Computed values

Within r2SCAN+SOC, Y_La in LaCu2Zn4 in No. 139 (1 of 4 replaced) is found to have an electronic density of states near the Fermi level (within about 0.4 eV) of 0.294 states/eV per atom.
Pd_Ir (next to 1 Fe and 7 Ga) in FeIr6Ga5 in No. 12 (1 of 12 replaced) was studied in r²SCAN, where its length of lattice vector a equals 7.677 angstrom, its lattice constant b equals 12.43 angstrom, its c equals 4.134 angstrom, its mean dopant–neighbour distance over the 8 closest atoms equals 2.652 angstrom and its change in average atomic volume equals 0.610 %.
Within HSE, Cs2Rb4Au6Sb3As in No. 6 is found to have a strong optical absorption onset E_onset at 10 μm⁻¹ of 2.196 eV, a reflectivity R(λ = 589 nm) of 36.11 %, a refractive index at a wavelength of 589 nm of 3.981, an optical extinction coefficient at a wavelength of 589 nm of 0.336, a refractive index at a wavelength of 193 nm of 1.290 and an optical extinction coefficient at a wavelength of 193 nm of 1.368.
Within r²SCAN, a neutral Nb vacancy in Nb2FePtSn2 in I-42d (24-atom cell) is found to have an average outward displacement of the defect's nearest neighbors of -0.008 angstrom and a largest displacement magnitude among host-lattice atoms of 0.161 angstrom.
A sheet of Mg2SeI2 was studied in vdW-DF2, where its electron affinity (EA) equals 3.85 eV.
VPt2SSe5 in No. 8 was studied in r2SCAN+D3(BJ), where its magnetic moment per atom equals 0.11 μ_B/atom.
Within rev-vdW-DF2, ZnCdSn2As4 in No. 82 (remark: doubtful: the pseudopotential, basis or grid may have caused an error) is found to have a highest zone-center phonon frequency of the computed cell of 214.5 cm⁻¹.
Within HSE12s+SOC, a (11-20)-oriented surface of CaAl2Si2-type BaMg2As2 in No. 164 (6.7 Å slab) (remark: doubtful: it includes the strain energy of another functional's geometry) is found to have a surface formation energy of 0.74 J m-2.
The (010) surface of TiTa2Mo in Immm (6.9 Å film) was studied in r²SCAN, where its electronic density of states near the Fermi level (within about 0.2 eV) equals 1.160 states/eV per atom.
A (0 1 0)-oriented surface of Tl3Cd2I7 in No. 55 (22.1 Å slab) was studied in LDA (remark: doubtful: it includes the strain energy of another functional's geometry), where its surface formation energy equals 0.23 J m-2.
ordered PbS0.2Te0.8 in No. 12 was studied in PET-MAD-S 1.6 (machine-learned potential), where its lowest optical phonon frequency at Γ (imaginary shown as negative) equals 17.55 cm⁻¹.
Within vdW-DF3-opt2, Cd_Au (site 1 of 3) in Au5Cu3 in No. 65 (1 of 20 replaced) is found to have an electronic density of states near the Fermi level (within about 0.4 eV) of 0.291 states/eV per atom.
Within vdW-DF, neutral Te_Zn (next to 1 Se and 3 Te) in Cd3Zn3SeTe5 in No. 156 (36-atom cell, μi = μi(pure element)) (remark: doubtful: it includes the strain energy of another functional's geometry) is found to have a ΔEf of 3.05 eV.
Within HSE, weberite calcium pyroantimonate is found to have a calculated band gap of 3.73 eV. In the lab, Ca2Sb2O7 (Imma) shows a band gap of 4.5 eV (orthorhombic, powder, UV-vis diffuse reflectance).
Within PBEsol+D3(BJ), ordered AgCl0.5I0.5 in No. 122 (remark: doubtful: it relaxed to a cell whose proportions differ from the given one's by over 8%) is found to have a volume of 28.6 Å3/atom.
Within HSE, Pb substituting for Sb in Mg8LaSb6 in R-3 (1 in 12) (remark: doubtful: it includes the strain energy of another functional's geometry) is found to have an energy of substitution of 0.83 eV.
Within HSE12s, Mg_Bi (6-fold site) in Bi3SbO7 in No. 2 (1 of 12 replaced) is found to have a calculated widest DOS gap near the Fermi level EF of 2.645 eV, a calculated HOMO-LUMO gap of 1.042 eV, a total magnetic moment per cell of 1 μ_B and a maximum local spin moment of 0.204 μ_B. Experiment gives undoped Bi3SbO7 (P-1) a band gap of 2.71 eV (powder, UV-vis diffuse reflectance).
LaIrZn in Pnma was studied in GGA-PBEsol, where its electronic density of states near the Fermi level (within about 0.4 eV) equals 0.509 states/eV per atom.
Ti_Ga (site 2 of 2) in CaGa4O7 in No. 15 (1 of 8 replaced) was studied in MACE-MPA-0+D3(BJ) (machine-learned potential), where its energy of substitution equals -2.44 eV.
A vanadium-for-Sn substitution in copper cobalt tin selenide in No. 121 (1 of 4 replaced) was studied in r2SCAN+rVV10, where its energy of substitution equals -0.50 eV.
Within r²SCAN, In2CS in No. 166 is found to have an electronic density of states near the Fermi level (within about 0.4 eV) of 0.224 states/eV per atom.
Mg substituting for Ca (7-fold site) in Ca5Ir3O12 in P-62m (1 in 10) was studied in r²SCAN, where its length of lattice vector a equals 9.327 angstrom, its c equals 3.183 angstrom, its mean dopant–neighbour distance over the 7 closest atoms equals 2.263 angstrom and its change in average atomic volume equals -1.488 %.
Sr2Ga2TaNbO10 in P-1 was studied in DD-RSH-CAM, where its calculated band gap equals 6.17 eV.
Within r²SCAN, a (1 1 0)-oriented surface of Pt3AuZn2 in No. 123 (8.0 Å slab) is found to have an electronic density of states near the Fermi level (within about 0.2 eV) of 0.386 states/eV per atom.
Within r²SCAN, Sc4Nb4BiAs3 in Amm2 is found to have a volume of 19.4 Å3/atom.
Within GGA-PBEsol, a (0001) thin film of TaAlSi (~11 Å thick) is found to have a calculated band gap of 0.00 eV.
Within GGA-PBEsol, Cs2CaZn2Se4 in C2/m is found to have a static relative permittivity of 10.5.
Within HSE, W substituting for V (site 2 of 8) in V2IrCoGe2 in Pm (1 in 16) is found to have a calculated widest DOS gap near the Fermi level EF of 1.261 eV and a calculated HOMO-LUMO gap of 0.000 eV.
Ta3VS10 in No. 6 was studied in LDA, where its calculated band gap equals 0.65 eV.
Within LDA, a (1 0 0)-oriented surface of ditantalum silicide in No. 62 (6.7 Å slab) is found to have an E_vac − EF of 3.93 eV.
A (1 1 0)-oriented surface of Heusler TiFe2Si (4.0 Å slab) was studied in r²SCAN (remark: doubtful), where its magnetic moment per atom equals 0.50 μ_B/atom.
Within EAM (force field), CoNiCu2 in P3m1 (remark: without LO-TO splitting) is found to have a highest Γ-point phonon frequency of 300 cm⁻¹.